First-principles data

LiPN2 [I-42d] by PET-OMat-S+D3(BJ) (machine-learned potential) => mean lattice thermal conductivity at 300 K 46.55 W/(m K), lattice thermal conductivity across the c axis at 300 K 45.42 W/(m K), lattice thermal conductivity along the c axis at 300 K 48.80 W/(m K), mean lattice thermal conductivity at 300 K with a single isotope of each element 48.86 W/(m K)
SrZnSi2N4 [I-4] by r2SCAN => mean lattice thermal conductivity at 300 K 2.332 W/(m K), lattice thermal conductivity across the c axis at 300 K 2.568 W/(m K), lattice thermal conductivity along the c axis at 300 K 1.858 W/(m K), mean lattice thermal conductivity at 300 K with a single isotope of each element 2.346 W/(m K)
zinc-blende indium bismuthide by PBEsol => mean lattice thermal conductivity at 300 K 5.736 W/(m K), mean lattice thermal conductivity at 300 K with a single isotope of each element 5.739 W/(m K); vs lab value: InBi (P4/nmm): thermal conductivity = 0.011 W/(cm K)
Cd2SeS [P3m1], SL with (m, n) = (1, 1) by PET-MAD-S 1.6+D3(BJ) (machine-learned potential) => mean lattice thermal conductivity at 300 K 6.730 W/(m K), lattice thermal conductivity across the c axis at 300 K 6.784 W/(m K), lattice thermal conductivity along the c axis at 300 K 6.622 W/(m K), mean lattice thermal conductivity at 300 K with a single isotope of each element 6.916 W/(m K)
GaAl2P2Sb [I-4m2], at 2 GPa by PET-OMat-S (machine-learned potential) => mean lattice thermal conductivity at 300 K 22.17 W/(m K), lattice thermal conductivity across the c axis at 300 K 26.12 W/(m K), mean lattice thermal conductivity at 300 K with a single isotope of each element 22.68 W/(m K)
BeZn2Se2Te [P3m1] by r2SCAN => mean lattice thermal conductivity at 300 K 16.95 W/(m K), lattice thermal conductivity across the c axis at 300 K 18.62 W/(m K), lattice thermal conductivity along the c axis at 300 K 13.62 W/(m K), mean lattice thermal conductivity at 300 K with a single isotope of each element 18.20 W/(m K)
Zn4SSe3 [P-43m] by r2SCAN => mean lattice thermal conductivity at 300 K 15.50 W/(m K), mean lattice thermal conductivity at 300 K with a single isotope of each element 16.16 W/(m K)
gallium aluminum phosphide GaAl4P5 [I-4], -1.6% biaxial strain parallel to (001) by PET-OMAD-S+D3(BJ) (machine-learned potential) => mean lattice thermal conductivity at 300 K 33.85 W/(m K), lattice thermal conductivity across the c axis at 300 K 34.22 W/(m K), lattice thermal conductivity along the c axis at 300 K 33.12 W/(m K), mean lattice thermal conductivity at 300 K with a single isotope of each element 34.39 W/(m K)
silicon ditelluride [I-42d], uniaxially strained by -0.8% along [001] by PET-OMat-S (machine-learned potential) => mean lattice thermal conductivity at 300 K 1.724 W/(m K), lattice thermal conductivity across the c axis at 300 K 1.710 W/(m K), lattice thermal conductivity along the c axis at 300 K 1.753 W/(m K), mean lattice thermal conductivity at 300 K with a single isotope of each element 1.765 W/(m K)
cubic perovskite rubidium zinc fluoride [Pm-3m] by r2SCAN => mean lattice thermal conductivity at 300 K 3.660 W/(m K), mean lattice thermal conductivity at 300 K with a single isotope of each element 3.686 W/(m K)
anatase (titanium dioxide) by PET-MAD-S 1.6 (machine-learned potential) => mean lattice thermal conductivity at 300 K 8.696 W/(m K), lattice thermal conductivity across the c axis at 300 K 10.36 W/(m K), lattice thermal conductivity along the c axis at 300 K 5.373 W/(m K), mean lattice thermal conductivity at 300 K with a single isotope of each element 8.721 W/(m K); vs lab value: TiO2 (I41/amd): thermal conductivity = 13.9 W/(m K) (film, 345 nm, in the basal plane, 295 K, beam-offset time-domain thermoreflectance), thermal conductivity = 4.3 W/(m K) (film, 345 nm, along c, 295 K, time-domain thermoreflectance); TiO2 (anatase, I41/amd): thermal conductivity = 5.7 W/(m K) (300 nm polycrystalline sputtered film, through-thickness, electrical conductivity below 3 S/m, pulsed light heating thermoreflectance)
BeO [F-43m], -1.5% biaxial strain in the (001) plane by PET-OMat-S (machine-learned potential) => mean lattice thermal conductivity at 300 K 377.2 W/(m K), lattice thermal conductivity across the c axis at 300 K 374.7 W/(m K), lattice thermal conductivity along the c axis at 300 K 382.2 W/(m K), mean lattice thermal conductivity at 300 K with a single isotope of each element 386.4 W/(m K); vs lab value: unstrained BeO (P63mc): thermal conductivity = 250 W/(m K) (substrate), thermal conductivity = 2.1 W/(cm K), or 210 W/(m K) (ceramic, 98% BeO); unstrained BeO (bromellite, P63mc): thermal conductivity = 370 W/(m K) (in the basal plane)